Simulation summary

formula & space group & system & theory & result & observed \\
\hline
AgCo2O4(100) surface & Fd-3m & - & RPBE & adsorption energy of O by RPBE 2.34 eV; adsorption energy of Cl by RPBE -0.27 eV; adsorption energy of O less that of Cl by RPBE 2.61 eV & - \\
Y3Al3Mo2O12 & Ia-3d & - & r2SCAN+U & density 5.13 g/cm³; energy above competing phases -5 meV/atom & - \\
FeNi3 & P4/mmm & - & DFT-r2SCAN & largest atomic moment 2.96 μB; magnetisation 1.33 T; size of the spin polarisation at Fermi level 75 %; lead of parallel spins over the best other order 33 meV per magnetic atom & FeNi3 (Cu3Au (L1_2) type, ordered, Pm-3m): saturation magnetisation = 1.265 T (298 K); FeNi3 (Pm-3m): ordered moment = 3 μB (for Fe, ordered alloy, approximate value, neutron scattering) \\
MnCoNiGe & F-43m & - & DFT-r2SCAN & shear modulus 84 GPa; Young's modulus 218 GPa & - \\
Ac3Cu4Si4(112) surface & Immm & - & DFT-r2SCAN & surface energy 1.09 J/m² & - \\
Co2CuTe(0001) surface & P-3m1 & slab: large & learned potential, on a structure that it relaxed and DFT didn't & adsorption energy of H by a learned potential, on a structure that it relaxed and DFT didn't 1.36 eV; adsorption energy of CO by a learned potential, on a structure that it relaxed and DFT didn't -0.09 eV; adsorption energy of H less that of CO by a learned potential, on a structure that it relaxed and DFT didn't 1.46 eV & - \\
Nb6CuTe(211) surface & Pm-3 & - & DFT-r2SCAN & work function 3.74 eV & - \\
MnFe & Pmma & (001) surface & DFT-r2SCAN & work function 4.06 eV & - \\
V2SiO4 & Fd-3m & double counting: following, kelvin: 600 & r2SCAN+DMFT at 600 K, paramagnetic & paramagnet's gap by DMFT 2.6 eV; paramagnet's largest lasting local moment along one axis by DMFT 2.87 μB; largest instantaneous local moment along one axis by DMFT 2.95 μB & - \\
MgHf7O6N6 & Pa-3 & - & DFT-r2SCAN & electron mass in the lightest direction 0.60 mₑ; electron mass in the heaviest direction 0.60 mₑ; electrons' distance to the next band at their edge 0.35 eV; electrons' least distance to the next band, among the states near their edge 0.33 eV; distance from the electrons' edge to the other spin's 0.00 eV; hole mass in the lightest direction 1.98 mₑ & - \\
pyrite-type RuTe2(100) surface & - & - & r2SCAN+rVV10 & ionization energy 5.08 eV & - \\
YAgF4 & P3 & - & an optimally tuned hybrid with spin-orbit coupling & calculated band gap 7.34 eV & - \\
La4Gd12Al16O47 & Pm & neutral vacancy on the Gd sublattice, at the Gd-rich extreme & DFT-r2SCAN & formation energy 4.22 eV & - \\
ZnNiO2 & R-3m & - & r2SCAN+U & shear modulus 85 GPa; Young's modulus 225 GPa & - \\
CsMo6O16F5 & C2 & - & HSE06+D3 & formation energy -2.00 eV per atom & - \\
Ba3NiTa2O9 & P-3m1 & - & r2SCAN+U & calculated band gap 3.98 eV & - \\
SbClF2 & Ama2 & - & DFT-r2SCAN & magnetic moment 0.00 μB per atom & - \\
CdSi20As2 & P-3m1 & - & DFT-r2SCAN & volume 21.4 Å³ per atom & - \\
MnCu2P2 & P-3m1 & - & DFT-r2SCAN & shear modulus 32 GPa; Young's modulus 87 GPa & - \\
Hf3Pt2CuIn2Sb(116) surface & I-4m2 & - & DFT-r2SCAN & surface energy 1.85 J/m² & - \\
LiBaCuS2 & Fddd & - & DFT-HSE06 & calculated band gap 1.89 eV & - \\
Mg2Ir5AlB2(100) surface & P4/mbm & - & DFT-r2SCAN & surface energy 2.36 J/m² & - \\
BaNb3O6 & Immm & - & DFT-r2SCAN & volume 13.2 Å³ per atom & BaNb3O6 (R3m): volume = 13.19 Å³/atom (diffraction) \\
TiNb3C4 & Cmmm & - & DFT-r2SCAN & magnetic moment 0.00 μB per atom & - \\
HgCd3Ge2S8 & P-4 & - & HSE06+D3 & calculated band gap with spin-orbit coupling 2.87 eV; energy above competing phases 9 meV/atom & - \\
La2Ti2O7 pyrochlore & - & - & DFT-HSE06 & magnetic moment 0.00 μB per atom & - \\
ScGe5 & Cmcm & nonmagnetic calculation & DFT-r2SCAN & formation energy -0.11 eV per atom & - \\
HgBiAs & P3m1 & - & r2SCAN+rVV10 & calculated band gap 0.00 eV & - \\
Ag2Te2Se & R-3m & - & r2SCAN+rVV10 & magnetic moment 0.00 μB per atom & - \\
LaAgAlTaO6 & P4/nmm & - & DD-r2SCANH with spin-orbit coupling & calculated band gap 5.34 eV & - \\
Ta2PdSe6 & Cc & - & r2SCAN+rVV10 & barrier to sliding 0.72 meV/Å²; barrier to sliding, at the harder gap if there are two 0.72 meV/Å² & - \\
RbTaNb2O8 & Cmcm & - & r2SCAN+rVV10 & volume 15.4 Å³ per atom & - \\